formula & symmetry & case & theory & remark & result & observed \\
\hline
Si$_{2}$CGe & P3m1 & uniaxially strained by -2.25% along [0001], zero transverse strain & GFN1-xTB (tight binding) & - & calculated band gap E$_{g}$ 0.00 eV & - \\
KSr$_{2}$Ni$_{8}$Sn$_{3}$ intermetallic & Pnnm & - & GGA-PBE & - & formation energy from the elements -0.14 eV atom⁻¹ & - \\
Mn$_{3}$WP$_{2}$As$_{2}$ & Pm & (001) biaxial strain, ε = +1.2% & r²SCAN & - & net spin moment 0.87 Bohr magnetons per atom & - \\
NaAgLi2H8N4 & C2 & +2.4% uniaxial strain along [001] & GGA-PBEsol & - & volume per atom 9.7 A^3/atom & - \\
AgCuIn$_{4}$ intermetallic & I422 & +2% uniaxial deformation along [001] & GGA-PBEsol & - & volume per atom 20.5 A^3/atom & - \\
Hf$_{5}$NbN$_{6}$ (hafnium niobium nitride) & P-3m1 & (0001) biaxial strain, ε = -1% & WC & - & calculated band gap E$_{g}$ 0.00 eV & - \\
infinite-layer CaCuO$_{2}$ & - & - & GGA-PBE & - & elastic Debye temperature θ$_{D}$ 542.8 K & - \\
GeSi$_{3}$ & C2 & (001) biaxial strain, ε = -3% & GGA-PBEsol & without LO-TO splitting & highest optical phonon frequency at Γ 537 1/cm & Si0.75Ge0.25 (diamond-type random alloy, Fd-3m): highest zone-centre phonon = 502 cm⁻¹ (film, 300 K, Raman scattering) \\
orthorhombic La-123 & - & (001) biaxial strain, ε = -1.5% & GGA-PBEsol & - & calculated band gap E$_{g}$ 0.00 eV & - \\
PbSnI$_{4}$ (lead tin iodide) & R-3m & - & rev-vdW-DF2 & - & stiffness matrix element C13 8.94 GPa; stiffness matrix element C33 19.50 GPa; stiffness matrix element C44 6.62 GPa; isotropic Poisson ratio (VRH) 0.285 & - \\
Cd$_{3}$In$_{2}$SiO$_{8}$ & Cm & - & GGA-PBE & - & calculated band gap E$_{g}$ 0.00 eV & - \\
In2SeS & P3m1 & P3m1 order with 33% unlike pairs & PBEsol0 & - & calculated band gap E$_{g}$ 1.77 eV & - \\
CeLaFe2Pb2 & P4mm & - & PET-OMat-S (machine-learned potential) & - & lowest zone-centre optic mode frequency (negative when imaginary) 28.72 1/cm & - \\
A15 Ti$_{3}$Ir & Pm-3n & -3% biaxial strain in (111), no Poisson relaxation & GGA-PBE & - & density of states within about 0.2 eV of the Fermi energy 1.269 states/eV per atom; strain energy 35.03 meV per atom; avg. in-plane stress (+ = tension) -12.29 GPa & - \\
molybdenum phosphide & P-6m2 & +2% biaxial strain in (10-10), no Poisson relaxation & SevenNet-l3i5 (machine-learned potential) & - & strain energy 18.34 meV per atom; avg. in-plane stress (+ = tension) 9.567 GPa & - \\
SbB$_{3}$N$_{4}$ & Imm2 & - & r2SCAN+D3(BJ) & - & ρ$_{calc}$ 3.318 g/cm^3; mean nearest-neighbour distance 1.475 Å; unit-cell parameter a 2.623 Å; unit-cell edge length b 13.10 Å; c-axis length 6.125 Å; ⟨d⟩ from the Sb site to its 3 NNs 2.222 Å & - \\